Crystal, Symmetry, System, Functional, Remark, Highest optical phonon frequency at Γ [cm⁻¹], measured
TiLa₂SnO₆, R3̄, -, MACE-MPA-0 (machine-learned potential), without LO-TO splitting, 607, -
GaBiN₂, R3̄m, -, GGA-PBE, without LO-TO splitting, 457, -
rhombohedral TiBaO₃, -, -1.2% biaxial strain in the (0001) plane, rigid-ion Morse (force field), doubtful; without LO-TO splitting, 675, "unstrained TiBaO3 (R3m): highest zone-centre phonon 522 cm⁻¹ (single crystal, Raman scattering)"
ordered CdS₀.₅Se₀.₅, R3m, -, LDA, without LO-TO splitting, 282, -
Pt₆FeMn, Fm3̄m, -, PET-OMat-S (machine-learned potential), without LO-TO splitting, 205, -
WC-type MoN, P6̄m2, +1% uniaxial strain along [1-100], PET-MAD-S 1.6 (machine-learned potential), without LO-TO splitting, 395, -
AgCo₂Ir, P4/mmm, -, PET-OMat-S (machine-learned potential), without LO-TO splitting, 221, -
ordered In₀.₅Ga₀.₅S, P6̄m2, -, optB86b-vdW, without LO-TO splitting, 330, -
ScLa, P4/mmm, "+2% biaxial strain in the (001) plane, other dimensions held", optB88-vdW, without LO-TO splitting, 146, -
α-Bi₂Se₃, -, -, LDA, without LO-TO splitting, 180, highest zone-centre phonon 172.5 cm⁻¹ (Raman)
Ti₂SnSrO₆, P4mm, -, r²SCAN, without LO-TO splitting, 831, -
CuAl, Pm-3m, on the lattice of NiAl, GGA-PBEsol, without LO-TO splitting, 308, -
AlSb, F-43m, -0.8% uniaxial strain along [110], PBE+D3(BJ), without LO-TO splitting, 319, unstrained AlSb (F-43m): highest zone-centre phonon 319 cm⁻¹ (infrared reststrahlen reflectivity)
Hg₄SnSeTe₄, R3m, -, PET-OMAD-S (machine-learned potential), without LO-TO splitting, 140, -
Ir₃Si, Pm3̄m, on the lattice of Ni3Si, SevenNet-l3i5 (machine-learned potential), without LO-TO splitting, 355, -
Cu2AlGaO4, P-3m1, -, SevenNet-0 (machine-learned potential), without LO-TO splitting, 751, -
beta-TeO₃, -, -, GGA-PBEsol, without LO-TO splitting, 787, -
AlGaNP, P3m1, -, PET-OMat-S (machine-learned potential), without LO-TO splitting, 644, -
ordered KBr₀.₅I₀.₅, P4/mmm, -, GGA-PBEsol, without LO-TO splitting, 132, -
InAl5P6, Cm, -, PET-OMat-S (machine-learned potential), without LO-TO splitting, 437, -
Sn₂LaSrO₆, R32, -, SevenNet-l3i5 (machine-learned potential), without LO-TO splitting, 440, -
Al₂ScInO₆, P2₁/c, +0.5% biaxial strain in the (001) plane, GGA-PBE, without LO-TO splitting, 766, -
Hf2VRu3Si3, Amm2, -, SevenNet-0 (machine-learned potential), without LO-TO splitting, 430, -
VTiSiGe, Pm, -, PET-MAD-S 1.6 (machine-learned potential), without LO-TO splitting, 369, -